## CoNiSi$_{4}$ (100) surface (#59), film thickness 3.8 Å
DFT (r2SCAN) results
DOS near E$_{F}$ (about ±0.2 eV): 0.393 states/eV per atom

## W
DFT (PBEsol) results
DOS near E$_{F}$ (about ±0.2 eV): 0.460 states/eV per atom
avg. Fermi velocity v$_{F}$: 8.250 10⁵ m/s

## hcp Li (0001) surface (#194), film thickness 15.0 Å
DFT (r2SCAN) results
DOS near E$_{F}$ (about ±0.2 eV): 0.473 states/eV per atom

## Ru (10$\bar{1}$0) surface, film thickness 9.3 Å
DFT (PBE) results
WF: 4.7 eV
observed: work function 4.6 eV (single crystal, (10-10) face, recommended from several methods)

## VF$_{3}$ (#167)
DFT (PBEsol) results
net magnetization: 0.5 μB per atom

## In2Al2P3As (Cm)
DFT (PBE) results
remark: doubtful
average high-frequency dielectric constant: 10.05
n$_{∞}$ (orientational average): 3.171

## monteponite (CdO), (001) slab, film thickness 9.4 Å
BLYP results
remark: doubtful: it includes the strain energy of another functional's geometry
surface energy: 0.3 J/m^2
observed: CdO (Fm-3m): mean surface energy 0.5 J/m² (rough surface enthalpy from heat of dissolution of powder, heat of solution calorimetry)

## LiFeO$_{2}$ (#166)
DFT (PBEsol) results
DOS near E$_{F}$ (about ±0.2 eV): 0.771 states/eV per atom
avg. Fermi velocity v$_{F}$: 0.518 10⁵ m/s
spin polarization P close to the Fermi level: -100 %
maximum spin magnetic moment on a single atom: 0.871 μB
observed: LiFeO2 (tetragonal, I41/amd): ordered moment 4.5 μB (for Fe, 77 K)

## FeSe, As substitutional on Se (As$_{\mathrm{Se}}$) in a sheet, x_As = 25%
DFT (PBE) results
spin polarization P close to the Fermi level: -37.16 %

## Co$_{3}$Mn (111) surface (#221), film thickness 7.9 Å
RPBE results
remark: doubtful: it includes the strain energy of another functional's geometry
surface energy: 2.2 J/m^2

## NbSF$_{2}$ (#123), Sc substitutional on Nb (Sc$_{\mathrm{Nb}}$), 1-in-8 replacement
PET-OMAD-S (machine-learned potential) results
substitution energy E$_{sub}$: -3.5 eV

## Zn$_{2}$PBr (#160), atomically thin sheet, 2 monolayers
PBE+rVV10L results
conduction band minimum below the vacuum level: 4.1 eV

## GeZrO$_{4}$ (010) surface (#65), film thickness 6.7 Å
DFT (PBE) results
calculated E$_{g}$: 1.8 eV

## NaLiGa2S4 (I-4)
HSE06@PBE results
calculated E$_{g}$: 3.9 eV

## NbWSe$_{2}$Te$_{2}$ (#156), neutral Te vacancy defect (Vac$_{\mathrm{Te}}$) (next to 3 Nb), pure-element reservoirs, 24-atom supercell
PBE+D3(BJ) results
E$_{f}$: 2.0 eV

## LaYHf$_{2}$O$_{7}$ (#74), neutral Hf-on-La antisite defect (Hf$_{\mathrm{La}}$), pure-element reservoirs, 44-atom supercell
DFT (r2SCAN) results
remark: doubtful: it includes the strain energy of another functional's geometry
E$_{f}$: 3.1 eV

## SnPbZrTiO$_{6}$ (#25)
DFT (PBEsol) results
volumetric mass density: 6.879 g/cm³
mean NN distance: 2.013 angstrom
lattice parameter a: 5.586 angstrom
b-axis lattice constant: 5.597 angstrom
cell length c: 4.331 angstrom
average nearest-neighbor distance around Pb (CN = 8): 2.681 angstrom

## alpha-MgCl2 (R-3m), sheet, 1 layer
r2SCAN+D3(BJ) results
mean NN distance: 2.494 angstrom
vertical distance between the top and bottom atoms: 2.744 angstrom
lattice parameter a: 3.607 angstrom

## L10 NiCu (110) surface (#123), film thickness 14.2 Å
DFT (PBE) results
mean NN distance: 2.487 angstrom
extent of the slab's atomic coordinates along the surface normal: 12.43 angstrom
minimum atomic pair distance r$_{min}$: 2.444 angstrom

## V$_{2}$NbWO$_{8}$ (#44)
PET-OMat-S (machine-learned potential) results
remark: doubtful: it relaxed to a cell whose proportions differ from the given one's by over 8%
average volume per atom: 12 Å³/atom

## PtPdGe$_{2}$ (100) surface (#31), film thickness 9.1 Å
DFT (PBE) results
surface energy: 1.2 J/m^2

## face-centered cubic Ti (110) surface, film thickness 11.5 Å
PET-OMat-S (machine-learned potential) results
surface energy: 1.8 J/m^2
observed: Ti (phase not stated): mean surface energy 1.7 J/m² (high temperature, printed temperature unit doubtful)

## TiTaNbC$_{3}$ (#107)
DFT (r2SCAN) results
DOS near E$_{F}$ (about ±0.4 eV): 0.312 states/eV per atom

## WMoS$_{4}$ (#8), atomically thin sheet, number of layers: 1
HSE06@PBE results
calculated minimum direct band gap: 2.356 eV
observed: bulk Mo0.5W0.5S2 (alloy, 2H, P63/mmc): smallest direct gap 1.94 eV (80 K, reflectance spectroscopy)

## LiAgF$_{4}$ (001) surface (#14), film thickness 12.1 Å
SevenNet-l3i5 (machine-learned potential) results
surface energy: 0.1 J/m^2

## MoSeTe, neutral Te vacancy (site 2 of 2) in a sheet, 36-atom cell
r2SCAN+D3(BJ)-ATM results
calculated ε(lowest unoccupied) − ε(highest occupied): 0.105 eV

## CuPt-ordered GaAlAs2 (R3m), (11-20) surface, 4.0 Å film
DFT (PBE) results
conduction band minimum below the vacuum level: 3.8 eV

## aluminium chloride (AlCl3) (C2/m)
DFT (LDA) results
calculated minimum direct band gap: 4.814 eV

## CsBi$_{2}$ (#227), Mg substitutional on Bi (Mg$_{\mathrm{Bi}}$), 1-in-16 replacement
DFT (LDA) results
DOS near E$_{F}$ (about ±0.4 eV): 0.443 states/eV per atom

## KCl, Se substitutional on Cl (Se$_{\mathrm{Cl}}$), 1-in-16 replacement
DFT (PBEsol) results
net spin magnetization integrated over the cell: 1 μB
maximum spin magnetic moment on a single atom: 0.350 μB

## wurtzite SiC (10$\bar{1}$0) surface, H-terminated 8.0 Å slab
HSE06@PBE results
E$_{vac}$ − E$_{VBM}$: 5.6 eV

## rhombohedral Sb2Te3 (R-3m), sheet, 3 layers
hybrid DFT (HSE06) results
calculated minimum direct band gap: 0.574 eV